Computed values

Formula; Space group; Case; Method; Remark; Result; expt.
intermetallic MgY2Sn9; P4/mmm, #123; neutral vacant Y site, 24-atom cell; DFT (PBEsol); -; density of states within about 0.4 eV of the Fermi level 0.508 states/eV per atom; -
ordered Sn0.5Ge0.25Si0.25; P6_3mc, #186; neutral vacant Ge site, 32-atom cell; DFT-LDA; -; density of states within about 0.4 eV of the Fermi level 0.280 states/eV per atom; -
ordered PtSe1.6Te0.4; P3m1, #156; I atom occupying a Se lattice site (site 2 of 8), 1 in 32; OFR2; -; density of states within about 0.4 eV of the Fermi level 0.346 states/eV per atom; -
intermetallic MnGaAl; P4_2/mmc, #131; neutral Mn-on-Al antisite defect, 24-atom cell; DFT (r2SCAN); -; "density of states within about 0.4 eV of the Fermi level 0.474 states/eV per atom; spin polarisation near the Fermi level -25.48 %; largest spin moment on one atom 3.784 μB"; -
La2SbSe(11-20) slab; R-3m, #166; 11.1 Å film; HSEsol; -; computed band gap 0.00 eV; -
Ba2RuIrGa6; Fm-3m; -; DFT-LDA; -; density of states within about 0.4 eV of the Fermi level 0.385 states/eV per atom; -
Hg3STe2; Cmc21; (010) surface, 7.7 Å film; DFT (r2SCAN); -; computed smallest direct gap 0.981 eV; -
Ba5Bi2O2; P4/mmm; neutral Bi vacancy (8-fold site), 36-atom cell; r2SCAN+rVV10; doubtful: the moment doesn't fit the electron count, so bands are partly filled on this k-mesh; "net spin moment of the cell 0.750 μB; largest spin moment on one atom 0.016 μB"; -
Zr3Nb3Pt2; R32; -; DFT-LDA; -; density of states within about 0.4 eV of the Fermi level 0.821 states/eV per atom; -
CsClF6(11-20) slab; R-3, #148; 3.9 Å film; DFT (r2SCAN); -; surface energy 0.11 J/m2; -
intermetallic CoCuSn2; P-6m2, #187; neutral vacant Sn site (next to 6 Co), 32-atom cell, from the pure elements; r2SCAN+rVV10; -; formation energy 3.45 eV; -
PtSnS3Te; P3m1, #156; neutral vacant Sn site, 24-atom cell; v2-sregTM; -; density of states within about 0.4 eV of the Fermi level 0.187 states/eV per atom; -
NbAu2; P6/mmm; (11-20) surface, 6.9 Å film; DFT (r2SCAN); -; "mean distance to the nearest neighbour 2.743 Å; distance between the film's outermost nuclei 4.941 Å; shortest distance between two atoms 2.743 Å"; -
Y2Pd2In; P4/mbm; (100) surface, 7.7 Å film; HISS; doubtful; density of states within about 0.2 eV of the Fermi level 0.498 states/eV per atom; -
intermetallic Sc3Pt2; P-3m1, #164; -; DFT (r2SCAN); -; formation energy -1.18 eV/atom; -
intermetallic Pt2NiAl4(10-10) slab; R-3m, #166; 3.6 Å film; HISS; -; density of states within about 0.2 eV of the Fermi level 0.362 states/eV per atom; -
MoWSe2Te2; Cm, #8; 2D sheet, 3 layers; evGW0@PBEsol; -; computed smallest direct gap 1.512 eV; -
ordered MoSe0.5Te1.5; P2/m, #10; -; r2SCAN+rVV10; -; "lattice constant a 6.023 Å; lattice constant b 3.481 Å; lattice constant c 13.99 Å; density 7.402 g/cm³; mean distance to the nearest neighbour 2.626 Å; β of the conventional cell 91.01 °"; -
Fe5B2Si; I4/mcm, #140; Co atom occupying a Fe lattice site (3-fold site), 1 in 20; hybrid DFT (HSE06); doubtful: it includes the strain energy of another functional's geometry; substitution energy -0.01 eV; -
indium monosulfide (InS); Pnnm, #58; Si atom occupying an In lattice site, 1 in 16; hybrid DFT (HSE06); -; "computed widest gap near the Fermi level 1.541 eV; computed gap between filled and empty levels 0.000 eV"; undoped InS (Pnnm): band gap = 1.9 eV (single crystal, 300 K, optical measurements)
intermetallic TaIr8(110) slab; I4/mmm, #139; 11.6 Å film; BLYP; -; work function 4.60 eV; -
YPo; Fm-3m; (001) surface, 6.2 Å film; TM; doubtful: it includes the strain energy of another functional's geometry; surface energy 0.23 J/m2; -
D022 tantalum trialuminide; -; Mn atom occupying a Ta lattice site, 20% Mn; HSEsol; -; "density of states within about 0.4 eV of the Fermi level 0.144 states/eV per atom; spin polarisation near the Fermi level -23.87 %; net spin moment of the cell 2.647 μB; largest spin moment on one atom 3.527 μB"; -
intermetallic FePd2Au(110) slab; P4/mmm, #123; 5.9 Å film; DFT (PBEsol); -; work function 5.01 eV; -
MoTa3S6Se2; Imm2, #44; Nb atom occupying a Ta lattice site (next to 4 S and 2 Se), 1 in 6; r2SCAN+D3(BJ); -; substitution energy -0.06 eV; -
WTiO4; I41md; (110) surface, 4.7 Å film; DFT (r2SCAN); -; work function 4.92 eV; -
MgNb2O6; P21/c; neutral O interstitial, 36-atom cell, from the pure elements; DFT (PBEsol); -; formation energy 1.45 eV; -
intermetallic Co2Pd2Ni(110) slab; I4mm, #107; 5.5 Å film; HSEsol; -; work function 4.67 eV; -
In4SbTe3; I4/mmm; Se substituting for Te (site 2 of 2), 1 in 12; DFT (r2SCAN); -; "lattice constant a 6.177 Å; lattice constant c 12.27 Å; mean distance from the doped site to its 6 nearest neighbours 2.998 Å; change in volume per atom -1.048 %"; -
Hf2ZrSnS8; C2/m; sheet, 1 layer; HSE12; -; mean electron effective mass 0.37 m_e; -
Cs2CeCl6; Fm-3m; (111) surface, 6.1 Å film; hybrid DFT (HSE06); -; "mean distance to the nearest neighbour 2.834 Å; distance between the film's outermost nuclei 2.940 Å; shortest distance between two atoms 2.610 Å"; -
ThNiAl; P31m; -; r2SCAN+rVV10+SOC; -; density of states within about 0.4 eV of the Fermi level 0.538 states/eV per atom; -